{"compound": "AuSn4", "space_group": "Ccce, no. 68", "method": "DFT (LDA)", "enthalpy of formation [eV atom⁻¹]": -0.12, "experiment": "AuSn4 (phase not stated): formation enthalpy -0.0802 eV/atom (298.15 K)"}
{"compound": "(100) NbSiAs surface", "space_group": "P4/nmm, no. 129", "system": "8.7 Å film", "method": "r2SCAN+D3(BJ)-ATM", "WF [eV]": 4.54}
{"compound": "Pt2Ni2SiGe3", "space_group": "Pm, no. 6", "system": "neutral Pt monovacancy (next to 4 Ge, 4 Ni and 2 Si), 32-atom cell", "method": "DFT-r2SCAN", "DOS within ~0.4 eV of E_F [states/eV per atom]": 0.311}
{"compound": "(110) CrB-type YGe surface", "system": "12.0 Å film", "method": "DFT-PBE", "avg. NN distance r_NN [angstrom]": 2.810, "slab thickness d between the centres of the outermost atoms [angstrom]": 10.40, "minimum nearest-neighbour distance [angstrom]": 2.689}
{"compound": "schiavinatoite (BNbO4)", "method": "DFT-PBEsol", "V/N [Å^3/atom]": 8.8, "experiment": "volume 8.81 Å³/atom (diffraction)"}
{"compound": "Cu2ZnSnSe4", "space_group": "I-42m", "system": "V substituting for Sn, 1 in 4", "method": "DFT-r2SCAN", "calculated ε(lowest unoccupied) − ε(highest occupied) [eV]": 0.000}
{"compound": "SnSi3", "space_group": "P2_1/m, no. 11", "method": "DFT-PBEsol", "lattice parameter a [angstrom]": 6.642, "unit-cell edge length b [angstrom]": 3.902, "c-axis length [angstrom]": 7.076, "mass density [g/cc]": 3.676, "avg. NN distance r_NN [angstrom]": 2.415, "lattice angle β of the conventional cell [deg]": 90.25}
{"compound": "Hf3ZrN4", "space_group": "Imm2, no. 44", "method": "DFT (LDA)", "DOS within ~0.4 eV of E_F [states/eV per atom]": 0.241}
{"compound": "PdNi2", "space_group": "P-3m1", "system": "Co substituting for Pd, 25% Co", "method": "WC", "DOS within ~0.4 eV of E_F [states/eV per atom]": 1.431, "near-E_F spin polarization [%]": -69.79, "net spin magnetic moment per cell [μB]": 8.02, "maximum local spin moment [μB]": 1.819}
{"compound": "rock-salt AgCl", "space_group": "Fm-3m", "system": "(001) surface, 10.9 Å film", "method": "DFT-PBEsol", "E_vac − E_VBM [eV]": 5.44, "experiment": "AgCl (Fm-3m): ionisation energy 6 eV (photoemission threshold)"}
{"compound": "(100) PdNiGe surface", "space_group": "Pmn2_1, no. 31", "system": "3.9 Å film", "method": "PET-OMat-S (machine-learned potential)", "γ_surf [J/m^2]": 1.29}
{"compound": "(11-20) Ga2Al2C3 surface", "space_group": "R-3m, no. 166", "system": "5.0 Å film", "method": "PET-MAD-S 1.6 (machine-learned potential)", "γ_surf [J/m^2]": 1.90}